Calculated properties

HfNb3O8 [Immm]; r2SCAN; longest center-to-vertex distance in the O coordination polyhedron 2.139 angstrom
cubic perovskite CsCaF3; r2SCAN; compression modulus 56 GPa [measured: bulk modulus 50.9 GPa (from measured elastic constants)]
orthorhombic W2MoO9 [Cmmm], (010)-plane biaxial strain: +2%, cell clamped out of plane; HSE06@PBE; calculated VBM–CBM gap 1.8 eV
rock-salt ScN; r2SCAN; cell volume per atom 11 Å3/atom [measured: volume 10.94 Å³/atom (diffraction)]